Simulation summary

formula, theory, cell volume per atom [A^3/atom], lab value
half-Heusler TiPtSn, r2SCAN+D4, 19.6, volume 19.48 Å³/atom (diffraction)